Computed values

Formula & Symmetry & Case & Theory & Result & experiment \\
\hline
hexagonal Fe4Sb2Zr3 & P-62m & under an applied pressure of 6 GPa & PBEsol & lattice constant a 6.480 Å; lattice constant c 3.897 Å; density 8.678 g/cm³; mean distance to the nearest neighbour 2.458 Å; shortest distance from Zr to its first shell of neighbours 2.427 Å; longest distance from Zr to its first shell of neighbours 2.427 Å & - \\
orthorhombic F7KV2 & Cmmm & - & PBE+U & lattice constant a 6.384 Å; lattice constant b 10.46 Å; lattice constant c 4.024 Å & - \\
SnZnO2 & P4mm & at 2 GPa & PBE+D3(BJ) & lattice constant a 3.864 Å; lattice constant c 4.179 Å; density 5.750 g/cm³; mean distance to the nearest neighbour 2.067 Å; shortest distance from O to its first shell of neighbours 2.014 Å; longest distance from O to its first shell of neighbours 2.227 Å & - \\
sapphire (Al2O3) & - & - & PBEsol & lattice constant a 4.775 Å; lattice constant c 13.01 Å; density 3.954 g/cm³; mean distance to the nearest neighbour 1.862 Å; shortest distance from O to its first shell of neighbours 1.862 Å; longest distance from O to its first shell of neighbours 1.974 Å & a = 4.758 Å (sapphire), density = 3.98 g/cm³ (sapphire, 293 K) \\
Ti2WNiSi4 & Pm & - & PBEsol & lattice constant a 4.841 Å; lattice constant b 3.697 Å; lattice constant c 6.180 Å; density 6.847 g/cm³; mean distance to the nearest neighbour 2.377 Å; β of the conventional cell 98.90 ° & - \\
orthorhombic LiO5PV & Aem2 & - & PBE+U & lattice constant a 4.521 Å; lattice constant b 8.863 Å; lattice constant c 9.137 Å & - \\
C54-Si2Ti & - & biaxially strained by +2% in the (001) plane & PBEsol & lattice constant a 4.853 Å; lattice constant b 8.341 Å; lattice constant c 8.455 Å; density 4.038 g/cm³; mean distance to the nearest neighbour 2.530 Å; shortest distance from Ti to its first shell of neighbours 2.539 Å & Si2Ti (Fddd): a = 4.8, b = 8.27, c = 8.55 Å (quoted from Rosenkranz and Frommeyer, on the paper's own axes); unstrained Si2Ti (Fddd): density = 4.1 g/cm³ \\
calcite-type BGaO3 & - & - & PBE & lattice constant a 4.632 Å; lattice constant c 14.43 Å; density 4.775 g/cm³; mean distance to the nearest neighbour 1.514 Å; shortest distance from B to its first shell of neighbours 1.387 Å; longest distance from B to its first shell of neighbours 1.387 Å & a = 4.571, c = 14.192 Å (single crystal, 293 K, single-crystal X-ray diffraction) \\
rhombohedral InPbS & R-3m & - & rev-vdW-DF2 & lattice constant a 3.762 Å; lattice constant c 42.84 Å; density 6.720 g/cm³; mean distance to the nearest neighbour 2.696 Å; shortest distance from Pb to its first shell of neighbours 3.040 Å; longest distance from Pb to its first shell of neighbours 3.040 Å & - \\
trigonal Ge2O8SiSn & P3 & under an applied pressure of 10 GPa & PBE & lattice constant a 4.885 Å; lattice constant c 9.191 Å; density 3.672 g/cm³; mean distance to the nearest neighbour 1.688 Å; shortest distance from Si to its first shell of neighbours 1.588 Å; longest distance from Si to its first shell of neighbours 1.622 Å & - \\
tetragonal ordered Hf0.75Zr0.25O2 & P-42m & uniaxially strained by +1% along [001] & PBE & lattice constant a 5.083 Å; lattice constant c 5.294 Å; density 9.163 g/cm³; mean distance to the nearest neighbour 2.059 Å; shortest distance from O to its first shell of neighbours 2.053 Å; longest distance from O to its first shell of neighbours 2.080 Å & - \\
monoclinic GeN4Sn2 & P2_1/m & biaxially strained by +3% in the (001) plane & PBE & lattice constant a 8.886 Å; lattice constant b 3.444 Å; lattice constant c 8.564 Å; density 5.402 g/cm³; mean distance to the nearest neighbour 1.957 Å; shortest distance from N to its first shell of neighbours 1.853 Å & - \\
t-HfO2 & - & biaxially strained by +1% in the (001) plane & PBEsol & lattice constant a 3.588 Å; lattice constant c 5.111 Å; density 10.63 g/cm³; mean distance to the nearest neighbour 2.067 Å; shortest distance from O to its first shell of neighbours 2.067 Å; longest distance from O to its first shell of neighbours 2.067 Å & unstrained HfO2 (phase not stated): density = 10.2 g/cm³ \\
Zn3MoN4 & Pmn21 & - & r²SCAN & lattice constant a 6.506 Å; lattice constant b 5.631 Å; lattice constant c 5.304 Å; density 5.950 g/cm³; mean distance to the nearest neighbour 1.925 Å & a = 6.549, b = 5.673, c = 5.311 Å (295 K, diffraction, on the paper's own axes) \\
rhombohedral ordered Mg0.75Zn0.25O & R-3m & under an applied pressure of 6 GPa & PBEsol & lattice constant a 2.958 Å; lattice constant c 28.90 Å; density 4.601 g/cm³; mean distance to the nearest neighbour 2.082 Å & - \\
orthorhombic ordered Ni2Ge0.5Si0.5 & Pmc2_1 & biaxially strained by -0.8% in the (100) plane & PBEsol & lattice constant a 3.771 Å; lattice constant b 7.051 Å; lattice constant c 4.944 Å; density 8.475 g/cm³; mean distance to the nearest neighbour 2.317 Å; shortest distance from Si to its first shell of neighbours 2.270 Å & - \\
Ir2NiCuAl4 & Cmmm & -1.2% uniaxial strain along [010] & PBEsol & lattice constant a 5.946 Å; lattice constant b 11.66 Å; lattice constant c 2.967 Å; density 9.921 g/cm³; mean distance to the nearest neighbour 2.527 Å; shortest distance from Al to its first shell of neighbours 2.499 Å & - \\
orthorhombic AuNa2P & Cmcm & uniaxially strained by +1% along [001] & PBE & lattice constant a 8.753 Å; lattice constant b 6.752 Å; lattice constant c 6.024 Å; density 5.110 g/cm³; mean distance to the nearest neighbour 2.669 Å; shortest distance from P to its first shell of neighbours 2.406 Å & - \\
InTe & C2/m & at 1.5 GPa & PBE+D3(BJ) & lattice constant a 12.74 Å; lattice constant b 4.372 Å; lattice constant c 4.372 Å; density 7.041 g/cm³; mean distance to the nearest neighbour 2.891 Å; mean distance from the Te site to its 3 nearest neighbours 3.032 Å & InTe (I4/mcm) at ambient pressure: density = 6.29 g/cm³ (298 K) \\
hexagonal AsMn3Ni3P2 & P-6 & biaxially strained by +2.4% in the (0001) plane & PBEsol & lattice constant a 6.025 Å; lattice constant c 3.331 Å; density 7.577 g/cm³; mean distance to the nearest neighbour 2.309 Å; shortest distance from As to its first shell of neighbours 2.296 Å; longest distance from As to its first shell of neighbours 2.296 Å & - \\
La2Ti2O7 & Cmc21 & - & PBEsol & lattice constant a 3.895 Å; lattice constant b 25.43 Å; lattice constant c 5.532 Å; density 5.884 g/cm³; mean distance to the nearest neighbour 1.972 Å; shortest distance from O to its first shell of neighbours 1.787 Å & La2Ti2O7 (monoclinic layered perovskite, P21): density = 5.78 g/cm³ (theoretical density from unit cell) \\
monoclinic CoNi6PtSi8 & Pm & - & PBEsol & lattice constant a 5.132 Å; lattice constant b 3.364 Å; lattice constant c 11.27 Å; density 7.094 g/cm³; mean distance to the nearest neighbour 2.276 Å; β of the conventional cell 90.26 ° & - \\
tetragonal Ba3O9Ti2Zr & P4/mmm & - & r²SCAN & lattice constant a 4.084 Å; lattice constant c 12.15 Å; density 6.085 g/cm³; mean distance to the nearest neighbour 2.171 Å & - \\
orthorhombic FH3HgMg & Amm2 & under an applied pressure of 4 GPa & PBEsol & lattice constant a 3.033 Å; lattice constant b 6.283 Å; lattice constant c 6.897 Å; density 6.239 g/cm³; mean distance to the nearest neighbour 1.860 Å; shortest distance from H to its first shell of neighbours 1.759 Å & - \\